Calculated properties

Q: What does HSE12 give for CrRbS<sub>2</sub> (space group R3m, #160)?
A: The maximum local spin moment is 3.068 Bohr magnetons.

Q: What does hybrid DFT (HSE06) give for RuLaCa<sub>2</sub>O<sub>6</sub> (space group P-1, #2) (remark: not the ground state)?
A: The maximum local spin moment is 1.892 Bohr magnetons.

Task: estimate the BEEF-vdW result for MoF<sub>5</sub> (space group C2/c, #15).
Answer: maximum local spin moment 0.835 Bohr magnetons

Task: estimate the DFT (r2SCAN) result for Fr2MoCuI6 (space group Fm-3m) (remark: not the ground state).
Answer: maximum local spin moment 2.605 Bohr magnetons

Q: What does DFT (r2SCAN) give for RuLu<sub>2</sub>LiO<sub>6</sub> (space group P2<sub>1</sub>/c, #14) (-0.8% [010] uniaxial strain)?
A: The maximum local spin moment is 1.760 Bohr magnetons, the strain energy E<sub>s</sub> is 0.384 meV per atom and the uniaxial stress (+ tensile, − compressive) is -1.421 GPa.

Q: What does PBEsol+U give for PtNiF<sub>6</sub> (space group R-3, #148) ((10-10) biaxial strain, ε<sub>∥</sub> = +1.5%, ε<sub>⊥</sub> = 0)?
A: The maximum local spin moment is 1.798 Bohr magnetons.

Q: What does B3LYP give for BiOsBa<sub>2</sub>O<sub>6</sub> (space group R-3, #148) (-1.5% [1-100] uniaxial strain) (remark: not the ground state)?
A: The maximum local spin moment is 1.685 Bohr magnetons.

Q: What does PBEsol+U give for BaCo2F6 (space group P-31m) (+2.4% uniaxial strain along [11-20])?
A: The maximum local spin moment is 2.775 Bohr magnetons.

Q: What does hybrid DFT (HSE06) give for PbRuTeO6 (space group P312)?
A: The maximum local spin moment is 1.317 Bohr magnetons.

Task: estimate the DFT (r2SCAN) result for Ga<sub>2</sub>FeTe<sub>4</sub> (space group P-42m, #111) (remark: not the ground state).
Answer: maximum local spin moment 3.406 Bohr magnetons

Experimentally, unstrained NiWO4 (P2/c) has an ordered moment of 2.25 μB (single crystal, for Ni, single-crystal neutron diffraction).
Q: What does vdW-DF2 give for NiWO4 (space group P2/c) (+1.5% biaxial strain in the (100) plane) (remark: not the ground state)?
A: The maximum local spin moment is 1.576 Bohr magnetons, the strain energy E<sub>s</sub> is 3.828 meV per atom and the mean in-plane stress (negative in compression) is 3.666 GPa.

Q: What does hybrid DFT (HSE06) give for FeGeO3 (space group Pmma) (on the lattice of CuGeO3)?
A: The maximum local spin moment is 3.524 Bohr magnetons.